DFT results

trigonal B<sub>2</sub>NP(11-20) in P3m1, no. 156, 10.1 Å film by r2SCAN → ionization energy 4.6 eV
Te-I(0001), 9.9 Å film by PBE (remark: doubtful: it includes the strain energy of another functional's geometry) → surface energy 0.4 J/m²
monoclinic ZrSnS<sub>4</sub> (zirconium tin sulfide) in P2/m, no. 10, Se-for-S substitution (next to 1 Sn and 2 Zr), 1 in 16 by rev-vdW-DF2 → lattice constant a 5.864 Å, lattice constant b 3.669 Å, lattice constant c 6.447 Å, mean distance from the doped site to its 3 nearest neighbours 2.732 Å, change in volume per atom 0.922 %
tetragonal ordered Cs<sub>0.5</sub>K<sub>0.5</sub>NaSe in P-4m2, no. 115 by PET-OMAD-S (machine-learned potential) → volume 35 Å³ per atom
orthorhombic Sc<sub>3</sub>CoC<sub>4</sub> (scandium cobalt carbide) in Immm, no. 71 by PW91 → theoretical band gap 0.0 eV; vs measured: band gap = 0 eV (a metal, no gap)
orthorhombic SrZrO<sub>3</sub> (strontium zirconium oxide) in Pnma, no. 62 by r2SCAN → lattice constant a 5.844 Å, lattice constant b 8.218 Å, lattice constant c 5.801 Å, density 5.408 g/cm³, mean distance to the nearest neighbour 2.187 Å, shortest distance between two atoms 2.101 Å; vs measured: a = 5.821, b = 8.208, c = 5.801 Å (orthorhombic perovskite, Pnma setting, powder XRD, on the paper's own axes), density = 5.48 g/cm³
HfTiGe2 in P21/m, (010) surface, 11.4 Å film by PBEsol → density of states at the Fermi level 0.531 states/eV per atom
TiPtS2Se2 in P-3m1 by MS2 → density of states within about 0.4 eV of the Fermi level 0.371 states/eV per atom
moncheite (PtTe<sub>2</sub>), (10-10) slab, 10.5 Å film by AM05 → surface energy 0.7 J/m²
Sr2TiNbO6 in I4/m by PBEsol → lattice constant a 5.574 Å, lattice constant c 7.944 Å, density 5.544 g/cm³, mean distance to the nearest neighbour 2.108 Å, mean distance from Sr to its 12 nearest neighbours 2.797 Å
monoclinic ordered In<sub>0.2</sub>Ga<sub>0.4</sub>Al<sub>0.4</sub>As(010) in Cm, no. 8, 6.2 Å film by PBE+D3 → theoretical smallest direct gap 0.807 eV
MnCoF<sub>4</sub> (manganese cobalt fluoride), (100)-oriented film, about 10 Å thick ({110} on the underlying tetragonal axes), with H for the outermost F by PBE+U → electron affinity 3.5 eV
Mg3Au, (0001) film, about 8 Å thick, with Al for the outermost Mg by LDA → work function 4.3 eV
fcc ScH<sub>2</sub>(110), 10.0 Å film by PBEsol → work function 2.3 eV
wulfenite (PbMoO4) in I41/a, (001) surface, 6.0 Å film by PBE → electron affinity 3.8 eV
C40 TaSi<sub>2</sub>(0001), 8.8 Å film by PBE → surface energy 2.3 J/m²